Calculated properties

[HSEsol] GaScN₂ [P3m1]: theoretical VBM–CBM gap = 3.4 eV
[WC] zinc(II) oxide (ZnO): volume per atom = 12 Å^3/atom; vs experiment: volume = 11.90 Å³/atom (293 K, diffraction)
[PET-OMAD-S (machine-learned potential)] zinc-blende boron nitride, at a pressure of 10 GPa: polycrystalline P-wave velocity = 15.51 km/s, transverse wave speed cT in a polycrystalline solid = 9.825 km/s, θD^el = 1801 K; vs experiment: BN (cubic, zinc blende, F-43m) at ambient pressure: Debye temperature = 1730 K; BN (zinc blende, F-43m) at ambient pressure: longitudinal speed of sound = 16420 m/s (average calculated from measured elastic moduli), transverse speed of sound = 10780 m/s, or 10.78 km/s (average calculated from measured elastic moduli)
[HSE06@PBE] GaAl₂NP₂ [P3m1]: theoretical VBM–CBM gap = 0.8 eV
[GGA-PBE] CdZn2SeTe2 [I-4m2]: hole conductivity effective mass (directional harmonic mean) = 0.161 m_0
[GGA-PBEsol] zinc telluride (ZnTe), at a pressure of 1 GPa: electron effective mass = 0.09 m_0; vs experiment: ZnTe (F-43m) at ambient pressure: electron mass = 0.124 m_e
[PET-OMat-S (machine-learned potential)] A15 Nb₃Os: formation energy per atom = -0.2 eV/atom
[GGA-PBE] Pt2In3 [P-3m1] (remark: doubtful: it includes the strain energy of another functional's geometry): formation energy per atom = -0.5 eV/atom
[r²SCAN] TaNbN [P4/nmm]: volume per atom = 13 Å^3/atom
[GGA-PBEsol] LaPd2Ge2 [I4/mmm]: density of states within about 0.2 eV of the Fermi energy = 0.554 states/eV per atom, G_Hill = 43.20 GPa, modulus of elasticity (Hill average) = 115.6 GPa, elastic modulus C11 = 179.9 GPa, elastic modulus C12 = 67.88 GPa, elastic modulus C13 = 99.89 GPa
[PET-OMat-S (machine-learned potential)] WTa₂Pt [P4/mmm]: elastic modulus C44 = 93.03 GPa, νH = 0.351, polycrystalline P-wave velocity = 4.330 km/s, transverse wave speed cT in a polycrystalline solid = 2.074 km/s, θD^el = 270.2 K
[GGA-PBE] TaMo₂ [I4/mmm]: volume per atom = 16 Å^3/atom